1. monoclinic TiVS4 (space group P2/m, #10), lattice parameters set to HfVS4 values: DFT-LDA DOS near EF (about ±0.2 eV) 0.680 states/eV per atom, spin polarization ratio near the Fermi energy 78.86 %, maximum site-projected spin moment 0.960 μB
2. tetragonal HfAu2 (space group I4/mmm, #139): DFT (PBEsol) ΔHf -0.6 eV per atom
3. monoclinic MgCu2SiSTe3 (space group Cm, #8): hybrid DFT (HSE06) ΔHf -0.5 eV per atom
4. tetragonal BaScAu2 (space group P4/mmm, #123): hybrid DFT (HSE06) bulk elastic modulus 58 GPa
5. orthorhombic ZnV2O6 (space group Amm2, #38), biaxial ε∥ = +1%, (001) plane: DFT (PBEsol) static εr 17; vs experiment: unstrained ZnV2O6 (C2/m): static permittivity 14.6 (polycrystal, microwave dielectric measurement)
6. rhombohedral Bi3SbSe2Te4 (space group R3m, #160), +1.5% strain along [1-100], no Poisson relaxation: r2SCAN+D3(BJ) theoretical band gap 0.7 eV
7. rhombohedral Pb4S3Te (space group R3m, #160): HISS+SOC (remark: doubtful: it relaxed to a cell whose proportions differ from the given one's by over 8%) theoretical smallest valence-to-conduction band gap at the same k-point 1.301 eV
8. orthorhombic Nb3Mo3CuAl (space group Pmm2, #25): DFT (r2SCAN) DOS near EF (about ±0.2 eV) 1.075 states/eV per atom
9. triclinic Bi4O7 (space group P-1, #2), biaxial ε∥ = +1.5%, (100) plane: DD-r2SCANH theoretical band gap 2.6 eV; vs experiment: unstrained Bi4O7 (P-1): band gap 1.82 eV (powder, UV-vis diffuse reflectance)
10. pyrite-type SnO2 (space group Pa-3, #205): DFT-LDA cell volume per atom 11 Å^3/atom; vs experiment: SnO2 (P42/mnm): volume 11.97 Å³/atom (diffraction)
11. tetragonal Hf2CN (space group I4_1/amd, #141): TM cell volume per atom 12 Å^3/atom
12. orthorhombic K2PtS2 (space group Cmc2_1, #36): DFT (r2SCAN) mean electronic dielectric constant ε∞ 4.847, static refractive index n(0) averaged over directions 2.202
13. orthorhombic Au2Cd (space group Immm, #71): DFT (r2SCAN) DOS near EF (about ±0.2 eV) 0.279 states/eV per atom, mean Fermi velocity ⟨vF⟩ 13.74 10⁵ m/s, Hill-averaged shear modulus GH 19.91 GPa, modulus of elasticity (Hill average) 56.59 GPa, VRH Poisson's ratio 0.421, polycrystalline longitudinal elastic wave velocity vl 3.096 km/s
14. Ba3La4O9 (space group R3): DFT (r2SCAN) effective mass of electrons 0.65 mₑ
15. LiScTe2 (space group P-3m1): PBEsol on HSE06 bands+SOC electron mobility (directional average, 300 K) 47.12 cm² V⁻¹ s⁻¹, μe in the basal plane at 300 K 56.02 cm² V⁻¹ s⁻¹, c-axis electron mobility μn (300 K) 29.32 cm² V⁻¹ s⁻¹, isotropically averaged hole mobility (T = 300 K) 144.4 cm² V⁻¹ s⁻¹, basal-plane μp at 300 K 202.4 cm² V⁻¹ s⁻¹, hole drift mobility μp (∥ c, T = 300 K) 28.40 cm² V⁻¹ s⁻¹
16. rhombohedral HfZrGe2 (space group R-3m, #166), lattice parameters set to HfTiGe2 values: hybrid DFT (HSE06) DOS near EF (about ±0.2 eV) 0.181 states/eV per atom, mean Fermi velocity ⟨vF⟩ 5.975 10⁵ m/s
17. orthorhombic NbRu3Al2 (space group Cmmm, #65): DFT (r2SCAN) ΔHf -0.7 eV per atom
18. hexagonal VWPt6 (space group P-6m2, #187): DFT (PBEsol) elastic stiffness coefficient c33 473.2 GPa, elastic stiffness coefficient c44 87.13 GPa, VRH Poisson's ratio 0.330, polycrystalline longitudinal elastic wave velocity vl 4.763 km/s, transverse acoustic velocity vT in polycrystalline form 2.401 km/s, Debye temperature ΘD from the average sound velocity 326.8 K
19. CsCuSe (space group Cmcm), -1.2% uniaxial strain along [100]: DFT (r2SCAN) cell volume per atom 37 Å^3/atom
20. HfPtSi (space group F-43m), +2% uniaxial strain along [001], other dimensions held: hybrid DFT (HSE06) theoretical smallest valence-to-conduction band gap at the same k-point 2.677 eV
21. orthorhombic BaMgAl2Ga (space group F222, #22): hybrid DFT (HSE06) theoretical band gap 0.0 eV
22. Sc6AsPS4 (space group C2/m): PET-MAD-S 1.6 (machine-learned potential) cell volume per atom 18 Å^3/atom
23. karrooite (MgTi2O5) (space group Cmcm, #63): hybrid DFT (HSE06) theoretical band gap 4.5 eV; vs experiment: band gap 3.6 eV (298 K)
24. rhombohedral MgTe (space group R-3m, #166), uniaxial strain ∥ [11-20]: -2%: DFT-LDA theoretical band gap 2.0 eV; vs experiment: unstrained MgTe (phase not stated): band gap 3.6 eV
25. MnP-type WP (space group Pnma, #62): DFT (r2SCAN) DOS near EF (about ±0.2 eV) 0.363 states/eV per atom
26. orthorhombic Cu3Ni (space group Pmm2, #25): DFT (PBEsol) electron-phonon coupling strength λ 0.116, electron mean free path (EMFP) at 300 K 23.80 nm
27. Hg2GaAl (space group C2/m): DFT (r2SCAN) cell volume per atom 21 Å^3/atom
28. Al3GaP2Sb2 (space group Pm): TM ΔHf -0.2 eV per atom
29. Cs2AgSb (space group Cmcm): GAM harmonic mean of the directional hole effective masses 1.586 mₑ, Hill-averaged shear modulus GH 4.18 GPa, modulus of elasticity (Hill average) 11.14 GPa, highest Γ-point phonon frequency of the simulation cell 150.2 1/cm, VRH Poisson's ratio 0.332, polycrystalline longitudinal elastic wave velocity vl 1.963 km/s
30. rhombohedral CdSiCl6 (space group R-3, #148): evGW@r2SCAN theoretical smallest valence-to-conduction band gap at the same k-point 5.434 eV
31. TiAs (space group P-6m2), -2% biaxial strain in the (0001) plane: DFT-LDA (remark: without LO-TO splitting) highest Γ-point phonon frequency 304 1/cm
32. Sc3FeO (space group Pm-3m): DFT (PBEsol) ΔHf -1.2 eV per atom